{"formula": "ScSbS3", "sg": "No. 11", "xc": "HSE06 hybrid DFT", "theoretical least direct gap [eV]": 1.71, "theoretical band gap with spin-orbit coupling [eV]": 1.31}
{"formula": "Nb5AlSb2", "sg": "No. 140", "xc": "r2SCAN meta-GGA", "magnetic moment [μB/atom]": 0.00}
{"formula": "Ba2Sr2CdSc2HfO8Te2", "sg": "I-4m2", "xc": "r2SCAN meta-GGA", "theoretical band gap [eV]": 2.38}
{"formula": "Pt2Al", "sg": "No. 139", "xc": "r2SCAN meta-GGA", "formation energy [eV/atom]": -0.87, "experiment": "Pt2Al (Pmma): formation enthalpy = -264 kJ/mol (quoted from the de Boer 1988 and Pretorius 1991 compilations)"}
{"formula": "TiNb2S6", "sg": "No. 193", "xc": "vdW-DF3-opt2", "density [g/cm³]": 4.22, "energy above competing phases [meV/atom]": 82, "states at Fermi level [per eV per atom]": 1.04}
{"formula": "WC-type niobium(III) nitride", "sg": "No. 187", "case": "neutral V_N", "xc": "r2SCAN meta-GGA", "change of the net moment by a vacancy [μB]": 0.00}
{"formula": "NbMnCo2(102)", "sg": "No. 123", "xc": "r2SCAN meta-GGA", "work function [eV]": 4.33}
{"formula": "La4CoNi16Ru3", "sg": "No. 174", "xc": "r2SCAN meta-GGA", "density [g/cm³]": 8.72, "energy above competing phases [meV/atom]": 51, "cohesive energy [eV/atom]": 4.90, "states at Fermi level [per eV per atom]": 0.88}
{"formula": "Ba3NiTa2O9 (barium nickel tantalate)", "sg": "No. 164", "xc": "r2SCAN+U", "largest atomic moment [μB]": 1.74, "magnetisation [T]": 0.00, "lead of parallel spins over the best other order [meV per magnetic atom]": -1}
{"formula": "TlBa2TaO6(11-23)", "sg": "No. 148", "xc": "r2SCAN meta-GGA", "remark": "may be polar", "surface energy [J/m2]": 1.19}
{"formula": "YNi2Si2(104)", "sg": "No. 139", "case": "no spin", "xc": "r2SCAN meta-GGA", "surface energy [J/m2]": 1.72}
{"formula": "beta-bismuth orthoarsenate", "xc": "a fit to the RPA's screening (on r2SCAN's bands)", "inverse range of the screening [Å⁻¹]": 1.38}
{"formula": "Si5C5H2", "sg": "P3m1", "xc": "r2SCAN+rVV10", "magnetic moment [μB/atom]": 0.00}
{"formula": "Hf2Te3", "sg": "No. 115", "xc": "rev-vdW-DF2", "density [g/cm³]": 9.48, "energy above competing phases [meV/atom]": 158, "states at Fermi level [per eV per atom]": 0.76}
{"formula": "orthorhombic lanthanum copper oxide", "xc": "r2SCAN meta-GGA", "volume [Å³/atom]": 13.6, "experiment": "volume = 13.63 Å³/atom (diffraction)"}
{"formula": "Ti2Pt2GeSi", "sg": "No. 115", "xc": "r2SCAN meta-GGA", "theoretical band gap [eV]": 1.07}
{"formula": "Re23OsAl24Si24", "sg": "No. 38", "xc": "r2SCAN meta-GGA", "density [g/cm³]": 9.91, "energy above competing phases [meV/atom]": 10, "cohesive energy [eV/atom]": 5.79, "states at Fermi level [per eV per atom]": 0.13}
{"formula": "ZrTi8O6", "sg": "No. 10", "xc": "r2SCAN meta-GGA", "magnetic moment [μB/atom]": 0.00}
{"formula": "La2SiO3S2", "sg": "No. 87", "xc": "r2SCAN meta-GGA", "density [g/cm³]": 4.75, "energy above competing phases [meV/atom]": 73, "cohesive energy [eV/atom]": 6.35}
{"formula": "CuMgHgAlTe4", "sg": "I-4", "xc": "r2SCAN meta-GGA", "volume [Å³/atom]": 30.8}
{"formula": "Hf2Zr5B4N4", "sg": "R3m", "case": "(0001) surface", "xc": "r2SCAN meta-GGA", "surface energy [J/m2]": 2.60}
{"formula": "NaTi2Ta4Bi2(001)", "sg": "No. 139", "xc": "PET-MAD, on structures that it relaxed and DFT didn't", "remark": "on (001), next to Na", "barrier to splitting gaseous H2 by a learned potential, which relaxed the structures [eV]": 1.72, "transition-state energy for splitting H2 by a learned potential, which relaxed the structures [eV]": 1.72, "energy of H2's fragments side by side by a learned potential, which relaxed the structures [eV]": 0.60}
{"formula": "PtSnTe", "sg": "No. 61", "xc": "BEEF-vdW", "volume [Å³/atom]": 25.0}
{"formula": "HgZn11Ga4S16Cl4", "sg": "No. 81", "xc": "evGW0", "theoretical band gap [eV]": 3.56}